Na4FeO2F3 in R-3m
functional: r2SCAN+U
cell volume per atom: 11 Å^3/atom

Li-Sc-Pt compound LiSc2Pt in Fm-3m
functional: r²SCAN
cell volume per atom: 18 Å^3/atom

cesium zinc telluride (Cs2Zn3Te4) in Ibam
functional: PBE
cell volume per atom: 36 Å^3/atom

sodium tin phosphide (NaSnP) in P6_3mc
functional: optB86b-vdW
cell volume per atom: 26 Å^3/atom

praseodymium rhenium boride (PrRe2B6) in Immm
functional: PBE
cell volume per atom: 10 Å^3/atom

lanthanum iridium silicide (LaIr3Si2) in Imma
functional: r²SCAN
cell volume per atom: 17 Å^3/atom

calcium palladium tin oxide (Ca16Pd3SnO24) in R-3
functional: r²SCAN
cell volume per atom: 13 Å^3/atom

Fe3V3Mo2O18 in P3
functional: r2SCAN+U
cell volume per atom: 18 Å^3/atom

tungsten molybdenum rhenium carbide (W2Mo2ReC5) in P-6m2
functional: PBE
cell volume per atom: 10 Å^3/atom

zinc vanadium oxide (ZnVO3) in Cmcm
functional: r2SCAN+U
cell volume per atom: 14 Å^3/atom

SrIr2B2 in I4/mmm
functional: PBE
cell volume per atom: 16 Å^3/atom
experiment: SrIr2B2 (Fddd): volume 15.19 Å³/atom (diffraction)

YI3 in R-3
functional: r2SCAN+D4
cell volume per atom: 44 Å^3/atom
experiment: volume 42.23 Å³/atom (293 K, diffraction)